Task: estimate the EAM (force field) result for intermetallic Ni$_2$Cu$_2$Al (#139) (+2% biaxial strain in the (001) plane) (remark: without LO-TO splitting).
Answer: highest phonon wavenumber at q = 0 (without LO–TO splitting) 275 1/cm

Q: What does PBEsol give for ordered Ge$_{0.375}$Si$_{0.625}$ (#115) (+3.6% biaxial strain in the (110) plane)?
A: The theoretical band gap is 0.00 eV.

Task: estimate the r2SCAN result for intermetallic TiIrRhIn (#119) (-0.5% biaxial strain in the (001) plane).
Answer: unit-cell parameter a 4.198 Å, lattice parameter c 7.039 Å, crystal density 12.25 g cm⁻³, mean nearest-neighbour (NN) spacing 2.739 Å, shortest Ti–neighbor distance in the first coordination shell 2.739 Å and maximum distance from Ti to its first-shell neighbors 2.969 Å

Q: What does vdW-DF2 give for Ti$_3$V$_3$Mo$_2$WCo$_3$ (#44)?
A: The DOS near E$_F$ (about ±0.4 eV) is 0.941 states/eV per atom.

Q: What does PBEsol give for intermetallic Sc$_2$RhPd (#123)?
A: The Debye temperature derived from elastic moduli is 315.4 K.

Q: What does HSE06 give for intermetallic Sr$_2$PdAl$_2$Ga (#187)?
A: The stiffness matrix element C33 is 42.33 GPa, the stiffness matrix element C44 is 27.40 GPa, the maximum phonon frequency at Γ (simulation cell) is 301.0 1/cm, the ΔE$_{mix}$ vs. P$\bar{6}$m2 Sr$_2$PdGa$_3$ and P$\bar{6}$m2 Sr$_2$PdAl$_3$ is -20.12 meV atom⁻¹, the Hill-averaged Poisson ratio is 0.291 and the longitudinal sound velocity v$_l$ (polycrystalline) is 4.169 km/s.

Task: estimate the LDA result for cotunnite (lead chloride) (#62).
Answer: V/N 24.2 Å³/atom
Experimentally, it has a volume of 25.91 Å³/atom (diffraction).

Q: What does PBEsol give for Cu$_3$In$_2$GaO$_6$ (copper indium gallium oxide) (#12)?
A: The effective mass of electrons is 0.48 m₀.